Calculated properties

PbLi3 (No. 225) / DFT (PBE) / mean atomic volume 19 Å³/atom; vs experimental value: volume = 18.69 Å³/atom (diffraction)
InCd2N (No. 63) / PET-MAD-S 1.6 (machine-learned potential) (remark: doubtful: it relaxed to a cell whose proportions differ from the given one's by over 8%) / mean atomic volume 19 Å³/atom
Ru4CuAl5 (P-6m2) / MACE-MPA-0 (machine-learned potential) / mean atomic volume 14 Å³/atom
In3AuNi2 (No. 66), pressure: 7.5 GPa / SevenNet-l3i5 (machine-learned potential) / mean atomic volume 18 Å³/atom
ZrTiSi4 (F222), -2.4% uniaxial strain along [100] / DFT (PBE) / mean atomic volume 15 Å³/atom
MoZrN2 (No. 187), +1.5% equibiaxial strain in (0001) / PET-MAD-S 1.6 (machine-learned potential) / mean atomic volume 11 Å³/atom
MgZnTe2 (Pmn21) / PET-OMat-S+D3(BJ) (machine-learned potential) / mean atomic volume 31 Å³/atom
TiWSi4 (F222) / PW91 / mean atomic volume 14 Å³/atom